Computed values

We ran DFT-r2SCAN on W-site Sn (site 1 of 2) in MoW2N3 (space group P31c) (1 in 12) and found that its lattice constant a is 4.964 Å, its lattice constant c is 5.912 Å, its mean distance from the doped site to its 6 nearest neighbours is 2.438 Å and its change in volume per atom is 2.993 %.

When Bi-site Ge (site 1 of 2) in ScBi2GaO6 (space group R3) (1 in 8) is calculated with DFT-PBEsol, the lattice constant a is 5.602 Å, the lattice constant c is 14.04 Å, the mean distance from the doped site to its 6 nearest neighbours is 2.252 Å and the change in volume per atom is -0.344 %.

When Hf2ZrC3 (space group P-3m1) is calculated with DFT-r2SCAN, the lattice constant a is 3.298 Å and the lattice constant c is 8.078 Å.

We ran DFT-PBE on HfGeO4 (space group Cmmm) and found that its lattice constant a is 6.591 Å, its lattice constant b is 6.719 Å, its lattice constant c is 3.078 Å, its density is 7.678 g/cm³, its mean distance to the nearest neighbour is 1.961 Å and its shortest distance between two atoms is 1.918 Å.

When NiZnGa2 (space group P-3m1) is calculated with DFT-PBEsol, the lattice constant a is 3.860 Å, the lattice constant c is 4.799 Å, the density is 7.065 g/cm³, the mean distance to the nearest neighbour is 2.406 Å and the shortest distance between two atoms is 2.400 Å.

When Pt2B (space group P6_3/mmc) is calculated with DFT-PBE, the lattice constant a is 2.939 Å, the lattice constant c is 10.42 Å, the density is 17.08 g/cm³, the mean distance to the nearest neighbour is 2.197 Å and the shortest distance between two atoms is 2.197 Å.

When CrOBr (space group Pmmn) is calculated with rev-vdW-DF2, the lattice constant a is 3.286 Å, the lattice constant b is 3.852 Å, the lattice constant c is 8.237 Å, the density is 4.711 g/cm³, the mean distance to the nearest neighbour is 2.140 Å and the mean spacing of the layers is 8.237 Å. When CrOBr (Pmmn) is measured, a = 3.232, b = 3.863, c = 8.36 Å (diffraction, on the paper's own axes).

When Rb substituting for Ba in BaAl4 (space group Immm) (under -3% of biaxial strain in the (100) plane, 11.1% Rb) is calculated with DFT-PBE, the lattice constant a is 4.443 Å, the lattice constant b is 4.670 Å, the lattice constant c is 10.99 Å, the mean distance from the doped site to its 16 nearest neighbours is 3.524 Å and the change in volume per atom is -0.021 %.

We ran DFT (LDA) on Sr-site Ba in Sr2TiRuO6 (space group P4/mmm) (1 in 8) and found that its lattice constant a is 5.491 Å, its lattice constant c is 3.823 Å, its mean distance from the doped site to its 12 nearest neighbours is 2.767 Å and its change in volume per atom is 0.767 %.

We ran PBE+D3(BJ) on 2H-SnS2 and found that its lattice constant a is 3.664 Å, its lattice constant c is 5.788 Å, its density is 4.512 g/cm³, its mean distance to the nearest neighbour is 2.580 Å and its mean spacing of the layers is 5.787 Å. Experimentally, SnS2 (P-3m1) has a = 3.648, c = 5.899 Å (hexagonal) and a density of 4.5 g/cm³ (hexagonal).

We ran DFT-PBE on AgCo3 (space group Pm-3m) and found that its lattice constant a is 3.695 Å, its density is 9.371 g/cm³, its mean distance to the nearest neighbour is 2.613 Å and its shortest distance between two atoms is 2.613 Å.

We ran DFT-PBE on Cu2PBr (space group R3m) and found that its lattice constant a is 3.643 Å, its lattice constant c is 21.07 Å, its density is 4.895 g/cm³, its mean distance to the nearest neighbour is 2.281 Å and its shortest distance between two atoms is 2.162 Å.

When Ta-site Nb in TaMoS2Se2 (space group P3m1) (1 in 4) is calculated with PBE+D3(BJ), the lattice constant a is 3.289 Å, the lattice constant c is 12.35 Å, the mean distance from the doped site to its 6 nearest neighbours is 2.518 Å and the change in volume per atom is -0.120 %.

When Ga substituting for Cd in CdSnF6 (space group R-3) (1 in 4) is calculated with DFT-PBEsol, the lattice constant a is 5.329 Å and the change in volume per atom is -2.038 %.

When Ga-site Cd (next to 1 P and 3 Sb) in Ga2PSb (space group R3m) (7.14% Cd) is calculated with DFT-r2SCAN, the lattice constant a is 4.083 Å, the lattice constant c is 20.47 Å, the mean distance from the doped site to its 4 nearest neighbours is 2.647 Å and the change in volume per atom is 0.870 %.

We ran DFT-PBE on Ga-site Zn in GaAl3PAs3 (space group R3m) (1 in 4) and found that its lattice constant a is 4.007 Å, its lattice constant c is 39.45 Å, its mean distance from the doped site to its 4 nearest neighbours is 2.433 Å and its change in volume per atom is -0.132 %.

When rutile SnO2 (space group P4_2/mnm) is calculated with DFT-r2SCAN, the lattice constant a is 4.766 Å, the lattice constant c is 3.208 Å, the density is 6.868 g/cm³, the mean distance to the nearest neighbour is 2.062 Å and the mean distance from Sn to its 6 nearest neighbours is 2.067 Å. In the lab, SnO2 (P42/mnm) shows a = 4.737, c = 3.186 Å (rutile, low temperature) and a density of 6.99 g/cm³ (cassiterite, gem-quality mineral).

We ran DFT-PBE on Al-site Ge in NiAl (space group R-3m) (1 in 16) and found that its lattice constant a is 2.735 Å, its lattice constant c is 11.70 Å, its mean distance from the doped site to its 12 nearest neighbours is 2.624 Å and its change in volume per atom is 0.126 %.

When Cu-site Li in CuSnO2 (space group P4/nmm) (25% Li) is calculated with DFT-PBEsol, the lattice constant a is 3.794 Å, the lattice constant c is 9.056 Å, the mean distance from the doped site to its 4 nearest neighbours is 2.013 Å and the change in volume per atom is 2.900 %.

When Ga-site Cd (site 3 of 4) in Ga4SeS3 (space group P3m1) (1 in 16) is calculated with PBE+D3(BJ), the lattice constant a is 3.685 Å, the lattice constant c is 15.40 Å, the mean distance from the doped site to its 4 nearest neighbours is 2.510 Å and the change in volume per atom is 0.104 %.

When N-site O (site 6 of 8) in GeSi5N8 (space group Pm) (1 in 24) is calculated with DFT-PBE, the lattice constant a is 7.726 Å, the lattice constant b is 2.976 Å, the lattice constant c is 7.755 Å, the mean distance from the doped site to its 3 nearest neighbours is 1.842 Å and the change in volume per atom is 0.884 %.

When MgZnO2 (space group P3m1) (under -1.5% of biaxial strain in the (0001) plane) is calculated with DFT-PBEsol, the lattice constant a is 3.218 Å and the lattice constant c is 5.213 Å.

We ran DFT-PBE on W substituting for Mo in WC-type MoN (space group P-6m2) (5.56% W) and found that its lattice constant a is 2.875 Å, its lattice constant c is 2.852 Å, its mean distance from the doped site to its 6 nearest neighbours is 2.162 Å and its change in volume per atom is 0.129 %.

When Mn at a substitutional site in beta-tin Si (space group I4_1/amd) (1 in 32) is calculated with DFT-PBE, the lattice constant a is 4.801 Å, the lattice constant c is 2.654 Å, the mean distance from the doped site to its 6 nearest neighbours is 2.500 Å and the change in volume per atom is -0.364 %.